Simulation summary

Calculations on LiSr2NSe in P4/mmm with DFT-LDA yield a mean atomic volume of 20.5 A^3/atom. Calculations on Cs2SnH6 in P-3m1 with HSE06 hybrid DFT yield a Debye temperature from elastic wave velocities of 183.0 K. Calculations on Na2MoO2S2 in C2/c with r2SCAN meta-GGA (remark: doubtful) yield a harmonic mean of the directional hole effective masses of 1.642 m₀. Experiment gives unstrained SnS2 (CdI2 type (C6), P-3m1) a smallest direct gap of 2.88 eV (direct transition, optical absorption). Calculations on 1T-SnS2 (-3% uniaxial deformation along [1-100]) with rev-vdW-DF2 yield a calculated minimum direct band gap of 1.723 eV. With HSE06 hybrid DFT, we obtain for Li3MoO3F3 in R3 a calculated E_gap of 5.62 eV. With r2SCAN meta-GGA, we obtain for MgY2In in Fm-3m a bulk modulus of 56 GPa. With GGA-PBEsol, we obtain for Ti3NbRu in R3m a density of states N(E) averaged over approximately EF ± 0.4 eV of 1.088 states/eV per atom, a G_Hill of 63.35 GPa, a modulus of elasticity (Hill average) of 168.1 GPa, a highest zone-center phonon frequency of the computed cell of 255.3 cm-1, a ΔE_mix vs. R-3m Ti4Ru and R-3m Nb4Ru of -4.543 meV per atom and a Hill-averaged Poisson ratio of 0.327. Calculations on MgScPtAu in F-43m with r²SCAN-L yield a ΔEf of -0.88 eV atom⁻¹. With GGA-PBEsol, we obtain for NaHHfF6 in P1 a low-frequency dielectric constant of 7.6. Calculations on Zr5TaIr2 in P-4m2 with GGA-PBEsol yield a density of states N(E) averaged over approximately EF ± 0.2 eV of 1.088 states/eV per atom. Calculations on In2GaNSb2 in P-4m2 with r2SCAN meta-GGA yield a mean atomic volume of 25.5 A^3/atom. Calculations on SrMg2Sn2 in I4/mmm (+2.4% uniaxial deformation along [110]) with MACE-MPA-0 (machine-learned potential) yield a lowest ω_opt(Γ) (< 0 if imaginary) of 44.79 cm-1. Calculations on Hf2WSn3 in R-3m with PET-OMAD-S (machine-learned potential) yield a ΔEf of 0.17 eV atom⁻¹. Calculations on Y3Ru2In in P4/mmm with PET-OMat-S (machine-learned potential) yield a ΔEf of -0.42 eV atom⁻¹. With PBEsol on HSE06 bands + SOC, we obtain for TaSe2H in R3m (remark: doubtful) a μp at 300 K (isotropic average) of 131.7 cm²/(V s), a hole mobility in the ab plane at 300 K of 155.3 cm²/(V s) and a mobility of holes in the c direction at 300 K of 84.46 cm²/(V s). With DFT-LDA, we obtain for Ta2NbPt in Fm-3m a mean atomic volume of 16.5 A^3/atom. With TPSS, we obtain for ZrMo3Se2Te6 in P3m1 a density of states N(E) averaged over approximately EF ± 0.4 eV of 0.292 states/eV per atom. Experimentally, CrPt3 (Pm-3m) has a saturation moment per atom of 0.63 μB (spontaneous magnetization). With BEEF-vdW, we obtain for L12 CrPt3 in Pm-3m a total magnetic moment per atom of 0.70 μB per atom. With PET-OMAD-S+D3(BJ) (machine-learned potential), we obtain for CdZn4SSe4 in I-4m2 a G_Hill of 24.82 GPa, a modulus of elasticity (Hill average) of 66.33 GPa, an elastic tensor component C11 of 107.4 GPa, an elastic tensor component C12 of 35.82 GPa, an elastic tensor component C13 of 57.62 GPa and an elastic tensor component C33 of 89.69 GPa. Calculations on Ti2NbPd in Fm-3m with r²SCAN+SOC yield a density of states N(E) averaged over approximately EF ± 0.2 eV of 1.074 states/eV per atom and an average band velocity magnitude at EF of 2.722 10⁵ m/s. Calculations on ZrRh2Cu in P4/mmm with r2SCAN meta-GGA yield a cell parameter a of 4.010 Å, a c of 3.671 Å, a ρ_calc of 10.14 g/cm^3 and a nearest-neighbor distance averaged over all atoms of 2.718 Å. Calculations on Y2LuAlO6 in R-3 (+1% biaxial strain in the (10-10) plane) with GGA-PBEsol yield a lowest ω_opt(Γ) (< 0 if imaginary) of 133.5 cm-1, a mean high-frequency relative permittivity of 4.301 and a n_avg (long-wavelength limit, mean over directions) of 2.074. Calculations on rhombohedral Bi2Te3 in R-3m (ε = +3% along [11-20], all other strain components zero) with rev-vdW-DF2 yield a lowest ω_opt(Γ) (< 0 if imaginary) of 37.59 cm-1. Calculations on SrAg2P in I-4m2 with PET-OMat-S (machine-learned potential) yield a lowest ω_opt(Γ) (< 0 if imaginary) of 60.28 cm-1.